| Crystal | Space group | Case | Theory | Remark | Result | lab value |
|---|---|---|---|---|---|---|
| tetragonal Al4 Ge1 Sb2 Se1 | I$\bar{4}$2m, No. 121 | - | PBE0 | - | V/N 26.5 Å³ per atom | - |
| hexagonal Ca1 In1 Sn1 | P6$_3$/mmc, No. 194 | at 1.5 GPa | r2SCAN | - | volumetric change -3.274 % | - |
| rhombohedral C1 Ge7 Si6 | R3m, No. 160 | - | MS1 | - | mean density of states in a window of roughly ±0.4 eV centred on E$_F$ 0.042 states/eV per atom | - |
| Al1 As1 | - | -1% isotropic strain within the (001) plane | HSE06@PBE | - | computed smallest valence-to-conduction band gap at the same k-point 2.823 eV | unstrained Al1 As1 (F-43m): smallest direct gap 3.02 eV (at room temperature) |
| cubic B1 Pt6 Zr2 | Fm$\bar{3}$m, No. 225 | - | WC | doubtful: it includes the strain energy of another functional's geometry | E$_f$ -0.75 eV atom⁻¹ | - |
| trigonal Cd4 Hg2 S3 Se3 | P3m1, No. 156 | at 3 GPa | HSE06 | - | computed bandgap 1.06 eV | - |
| trigonal Mo2 S2 Se4 Ti1 | P$\bar{3}$m1, No. 164 | - | optPBE-vdW | - | V/N 20.8 Å³ per atom | - |
| tetragonal Cr3 Pt4 | I4/mmm, No. 139 | - | PET-OMat-S (machine-learned potential) | - | E$_f$ -0.14 eV atom⁻¹ | - |
| rhombohedral Bi1 Cl6 In1 | R$\bar{3}$, No. 148 | - | vdW-DF-cx | - | K$_0$ 28 GPa | - |
| monoclinic Cd3 Se2 Te2 Zn1 | Pm, No. 6 | P1 atomic arrangement with 58% mixed pairs | PET-OMAD-S (machine-learned potential) | - | transverse elastic wave velocity in the polycrystal 1.674 km/s; elastic Debye temperature θ$_D$ 181.3 K | - |
| Mg2BiSbN4 | Pmn21 | - | r2SCAN | - | V/N 15.1 Å³ per atom | - |
| monoclinic Mg1 O16 P4 Pb2 Zn1 | C2/m, No. 12 | - | LDA | - | computed smallest valence-to-conduction band gap at the same k-point 1.256 eV | - |
| trigonal F6 Ti1 Zn1 | P$\bar{3}$1c, No. 163 | - | r2SCAN | - | E$_f$ -3.28 eV atom⁻¹ | - |
| N | P-1 | - | r²SCAN-L | - | computed bandgap 6.99 eV | N2 (Pa-3): optical gap 8.5 eV (film, 6 K, VUV absorption) |
| orthorhombic H7 K1 Mn2 | Cmmm, No. 65 | - | PBEsol+DMFT | - | largest paramagnetic-state d-shell local moment at long times 3.408 Bohr magnetons; highest instantaneous on-site magnetic moment of the d electrons 3.600 Bohr magnetons | - |
| monoclinic Hg1 S2 Te1 Zn2 | Cm, No. 8 | - | PBEsol | - | E$_f$ -0.47 eV atom⁻¹ | - |
| CrSbO4 | Cmmm | - | WC | - | mean density of states in a window of roughly ±0.2 eV centred on E$_F$ 0.071 states/eV per atom; spin polarisation near the Fermi level 83.82 %; largest local spin magnetic moment μ$_{spin}$ 2.649 Bohr magnetons | - |
| rhombohedral As2 Te1 Zn1 | R3m, No. 160 | -0.5% isotropic strain within the (0001) plane | rev-vdW-DF2 | - | computed bandgap 0.35 eV | - |
| hexagonal Fe1 Ga1 Sn1 Zr6 | P$\bar{6}$, No. 174 | -3% isotropic strain within the (0001) plane | LDA | - | mean density of states in a window of roughly ±0.2 eV centred on E$_F$ 1.285 states/eV per atom | - |
| tetragonal Al1 Au2 In1 Ti2 | P$\bar{4}$m2, No. 115 | - | LDA | doubtful | average electron effective mass 0.57 m0 | - |
| CuAgS3 | C2 | - | PBEsol | - | mean density of states in a window of roughly ±0.2 eV centred on E$_F$ 0.593 states/eV per atom | - |
| monoclinic C$_7$H$_4$BrNO | P2$_1$, No. 4 | at 4 GPa | HSE06+D3 | - | a 3.530 Å; b 9.103 Å; c-axis lattice parameter 8.565 Å; ρ 2.404 g/cc; ⟨d$_{NN}$⟩ 1.227 Å; shortest C–neighbor distance in the first coordination shell 1.076 Å | C7H4BrNO (P21): a = 3.826, b = 9.615, c = 8.996 Å (single crystal, 100 K, single-crystal diffraction, on the paper's own axes) |
| SnZnSSe | Pmmn | - | PET-OMat-S (machine-learned potential) | - | lowest ω$_{opt}$(Γ) (< 0 if imaginary) -103.3 cm-1 | - |
| Ga3Te4 | C2/m | - | PBEsol | - | E$_f$ -0.19 eV atom⁻¹ | - |